compound; symmetry; case; lab value; theory; remark; result
Bi2Hf5N4; P-3m1; -; -; r2SCAN+rVV10; -; net moment 0.0 μB per atom
CdSc4Hf(AsO4)6; C2; -; -; r²SCAN; -; energy of formation -2.3 eV per atom
Sr3Te2Br2; R-3m; Rb substitutional on Sr; -; r2SCAN+rVV10, against HSE06's band edges; -; "defect's acceptor level, above the valence-band top 0.52 eV; defect's deepest level, from the nearer band edge 0.52 eV; peak energy of the acceptor's emission 2.29 eV; defect's classical barrier to capture 4.20 eV"
CaPd2Ga2; I4/mmm; -; -; r²SCAN; -; "shear modulus 27 GPa; Young's modulus 73 GPa"
Sc4Zr3Ta4C8; C2/m; -; -; r²SCAN; -; bulk modulus 144 GPa
Gd16MnSi7O40; P1; -; -; r²SCAN; -; "density 6.77 g/cm³; energy above competing phases 18 meV/atom; cohesive energy 6.84 eV/atom"
Tl3GaTe4; I-42m; -; -; r2SCAN+rVV10; -; energy of formation -0.3 eV per atom
Sm3Sb5O12; I-43m; -; -; HSE; 4f levels left out; theoretical band gap 4.3 eV
Sc2GeN (10-10) surface; P6_3/mmc; -; -; RPBE; -; adsorption energy of N by RPBE -0.72 eV
GaTe; Cmc2_1; -; GaTe (C2/m): bulk modulus = 30 GPa (lattice constants under pressure); r2SCAN+D4; -; bulk modulus 22 GPa
CuTe; P-3m1; -; CuTe (Pmmn): formation enthalpy = -23.5 kJ/mol (give or take 0.016, at 298 K, from the electromotive force of cells); r²SCAN; -; energy of formation -0.1 eV per atom
CaAu2Zr3O8; P-3m1; -; -; r²SCAN; -; "density 7.27 g/cm³; cohesive energy 6.32 eV/atom"